Calculated properties

Task: estimate the PBE result for monoclinic AlAs3Ga2 (Cm, no. 8) ([100] axis strained by -1.5%, remaining dimensions unchanged).
Answer: hole mass (harmonic mean over directions) 0.102 m_e, energy relative to the unstrained cell 2.171 meV/atom and uniaxial stress, positive in tension -1.920 GPa

Task: estimate the PBE result for HfTiSiGe (Pmm2) (at 8 GPa).
Answer: longest distance from Hf to its first shell of neighbours 3.003 Å and change in volume -6.435 %

Q: What does MEAM (force field) give for wurtzite aluminium nitride (under uniaxial strain of -0.8% in the [11-20] direction)?
A: The energy relative to the unstrained cell is 0.401 meV/atom and the uniaxial stress, positive in tension is -1.579 GPa.

Task: estimate the PBEsol result for tetragonal lead titanium oxide (under uniaxial strain of +3% in the [001] direction).
Answer: volume 13 Å³/atom
As measured, unstrained PbTiO3 (P4mm) has a volume of 12.62 Å³/atom (298 K, diffraction).

Q: What does PBE0@PBE give for rock-salt lead(II) telluride?
A: The theoretical smallest direct gap is 1.667 eV.
In the lab, it shows a smallest direct gap of 0.32 eV (rocksalt, 300 K).

Task: estimate the r2SCAN result for cubic trilithium bismuthide.
Answer: volume 19 Å³/atom

Task: estimate the SevenNet-l3i5 (machine-learned potential) result for Mg3Sn2O5 (I4/mmm) (remark: doubtful: it relaxed to a cell whose proportions differ from the given one's by over 8%).
Answer: shear modulus (Hill average) 16.09 GPa, Young's modulus (Hill average) 41.48 GPa, elastic constant C11 171.0 GPa, elastic constant C12 4.32 GPa, elastic constant C13 8.93 GPa and elastic constant C33 22.17 GPa

Task: estimate the LAK result for rhombohedral C5Cr4Ta (R-3m, no. 166) (treated as non-magnetic).
Answer: density of states within about 0.2 eV of the Fermi level 0.762 states/eV per atom

Task: estimate the PBEsol result for rock-salt titanium mononitride (Fm-3m, no. 225) (under uniaxial strain of -3% in the [001] direction).
Answer: density 5.633 g/cm³, mean distance to the nearest neighbour 2.040 Å, shortest distance from Ti to its first shell of neighbours 2.040 Å, longest distance from Ti to its first shell of neighbours 2.114 Å and mean transverse strain 0.528 %
In experiments on unstrained TiN (B1, Fm-3m), the density is 5.39 g/cm³ (298 K, composition about TiN0.97).

Task: estimate the LAK result for trigonal HfN2Ru (P-3m1, no. 164).
Answer: theoretical band gap 0.0 eV

Q: What does vdW-DF-cx give for rhombohedral SSeW (R3m, no. 160)?
A: The volume is 19 Å³/atom.

Q: What does PBEsol give for L12 AuPd3?
A: The volume is 15 Å³/atom.

Q: What does PBE+D3(BJ) give for monoclinic Sb4SeTe5 (C2/m, no. 12)?
A: The lowest optical phonon at the zone centre (negative if imaginary) is 38.11 cm⁻¹.

Q: What does PBE give for LaInO3 (R-3c) (+2% uniaxial strain along [0001])?
A: The energy relative to the unstrained cell is 2.578 meV/atom and the uniaxial stress, positive in tension is 2.722 GPa.

Task: estimate the PBEsol result for In2GaAlS6 (Cm).
Answer: density 4.161 g/cm³, mean distance to the nearest neighbour 2.386 Å, lattice constant a 15.55 Å, lattice constant b 3.739 Å, lattice constant c 7.293 Å and β of the conventional cell 102.5 °

Task: estimate the EAM (force field) result for trigonal Al10MoNi (P312, no. 149) (biaxially strained by -1.5% in the (0001) plane).
Answer: volume 16 Å³/atom